Computed values

crystal & symmetry & theory & highest mode slope [cm-1/GPa] & highest mode Gruneisen parameter & least Gruneisen parameter of modes from 50 cm-1 & bulk modulus [GPa] & lab value \\
\hline
Ca3CrN3 & Cmcm & r2SCAN & 4.2 & 0.51 & 0.12 & 93 & - \\
roquesite (CuInS$_{2}$) & - & r2SCAN & 6.8 & 1.57 & -0.7 & 74 & bulk modulus = 71.1 GPa (chalcopyrite) \\
tetragonal SmSF & P4/nmm & r2SCAN & 4.5 & 1.38 & 1.38 & 112 & - \\
rhombohedral Pd$_{3}$Se$_{2}$ & R32 & r2SCAN & 3.8 & 1.75 & 0.92 & 97 & - \\
YRh3B2 & P6/mmm & r2SCAN & 5.7 & 2.18 & 0.2 & 225 & - \\
rhombohedral Ba$_{2}$SrTeO$_{6}$ & R$\bar{3}$ & r2SCAN & 7.7 & 1.16 & 0.33 & 109 & - \\
CsO2 & C2/m & r2SCAN & 5.7 & 0.09 & 0.09 & 20 & - \\
tetragonal NbAs & I4$_{1}$md & r2SCAN & 2.1 & 1.32 & 1.2 & 170 & bulk modulus = 180 GPa (tetragonal, high-pressure XRD) \\